Compound; Symmetry; Case; Theory; Result; experiment
AgCuS; Cmcm, No. 63; -2.4% [100] uniaxial strain; DFT-r2SCAN; "unit-cell parameter a 3.842 angstrom; unit-cell parameter b 6.861 angstrom; unit-cell edge length c 8.320 angstrom; density 6.161 g cm⁻³; mean NN distance 2.316 angstrom; minimum distance from Cu to its nearest neighbors 2.251 angstrom"; "AgCuS (Cmcm): a = 4.06, b = 6.66, c = 7.99 Å (diffraction, on the paper's own axes); unstrained AgCuS (stromeyerite, Cmcm): density = 6.194 g/cm³ (X-ray density)"
PtCu4; R-3m, No. 166; under biaxial strain of +1% in the (0001) plane; DFT-r2SCAN; "unit-cell parameter a 2.662 angstrom; unit-cell edge length c 30.99 angstrom; density 11.77 g cm⁻³; mean NN distance 2.537 angstrom; minimum distance from Cu to its nearest neighbors 2.505 angstrom; longest Cu–neighbour distance in the first coordination sphere 2.673 angstrom"; -
AlBN2; P-6m2, No. 187; -; PBE+D3(BJ); "unit-cell parameter a 2.874 angstrom; density 2.460 g cm⁻³; mean NN distance 1.659 angstrom"; -
alpha-quartz SiO2; P3221, No. 154; under biaxial strain of +1.6% in the (0001) plane; DFT (LDA); "unit-cell parameter a 4.929 angstrom; unit-cell edge length c 5.335 angstrom; density 2.666 g cm⁻³; mean NN distance 1.604 angstrom; minimum distance from O to its nearest neighbors 1.604 angstrom; longest O–neighbour distance in the first coordination sphere 1.608 angstrom"; "unstrained SiO2 (P3221): a = 4.98, c = 5.46 Å (diffraction); unstrained SiO2 (α-quartz (low quartz), P3121): density = 2.65 g/cm³"
Te2GeO6; P21/c, No. 14; +2% [001] uniaxial strain; DFT-PBEsol; "unit-cell parameter a 5.251 angstrom; unit-cell parameter b 6.763 angstrom; unit-cell edge length c 9.092 angstrom; density 5.288 g cm⁻³; mean NN distance 1.900 angstrom; minimum distance from Ge to its nearest neighbors 1.894 angstrom"; -
CaCu5-type LaCo5; -; -; DFT-PBEsol; "unit-cell parameter a 4.928 angstrom; unit-cell edge length c 3.925 angstrom; density 8.721 g cm⁻³; mean NN distance 2.494 angstrom"; a = 5.1, c = 3.968 Å (CaCu5 type), density = 8.05 g/cm³ (CaCu5 type)
Hf2SSe3; P3m1, No. 156; -1.2% [11-20] uniaxial strain; PBE+D3(BJ); "unit-cell parameter a 3.682 angstrom; unit-cell edge length c 12.03 angstrom; density 7.418 g cm⁻³; mean NN distance 2.616 angstrom; minimum distance from Se to its nearest neighbors 2.654 angstrom; longest Se–neighbour distance in the first coordination sphere 2.679 angstrom"; -
NbMo3S8; Pmm2, No. 25; under biaxial strain of -1.2% in the (010) plane; r2SCAN+D3(BJ); "unit-cell parameter a 3.176 angstrom; unit-cell parameter b 12.21 angstrom; unit-cell edge length c 5.504 angstrom; density 4.956 g cm⁻³; mean NN distance 2.402 angstrom; minimum distance from S to its nearest neighbors 2.399 angstrom"; -